Calculated properties

- gold chromium oxide AuCrO2 (space group R-3m): GGA-PBEsol largest spin moment on one atom 2.868 μB
- Mg3N2O8 (space group P21/c): PBE0 calculated smallest direct gap 7.899 eV
- zincblende InBi: vdW-DF2 density of states at the Fermi level 0.186 states/eV per atom, mean Fermi velocity 4.727 10⁵ m/s
- TaNbC2 (space group P4/mmm): PW91 density of states within about 0.2 eV of the Fermi level 0.340 states/eV per atom, mean Fermi velocity 8.416 10⁵ m/s
- lithium hafnium oxide Li8HfO6 (space group R-3), at 2.5 GPa: LAK (remark: doubtful) mean electron effective mass 1.57 electron masses
- indium mercury sulfide InHgS (space group P4/mmm): PET-MAD-S 1.6 (machine-learned potential) formation energy 0.09 eV per atom
- AlInGa4As6 (space group Cm), +2.4% biaxial strain in the (001) plane: GGA-PBEsol longest distance from Al to its first shell of neighbours 2.523 Å, strain normal to the (001) plane -1.168 %
- LiNbO3-type MgSiO3, +2.4% (0001) biaxial strain: rigid-ion Morse (force field) energy relative to the unstrained cell 16.26 meV/atom, mean in-plane stress, positive in tension 11.71 GPa
- Ba3GeO4 (space group Pm-3m): GGA-PBEsol (remark: without LO-TO splitting) highest zone-center phonon frequency 269 cm⁻¹
- GaAl2N2As (space group Imm2): PET-OMat-S (machine-learned potential) formation energy -0.70 eV per atom
- hexagonal LiO: GW (G0W0 from PBE) (remark: doubtful: the pseudopotential, basis or grid may have caused an error) calculated band gap 5.31 eV [observed: optical gap 3.0 eV (powder, 295 K, UV/Vis diffuse reflectance)]
- lead strontium tin oxide PbSrSn2O6 (space group I-42m): r2SCAN+rVV10 formation energy -2.11 eV per atom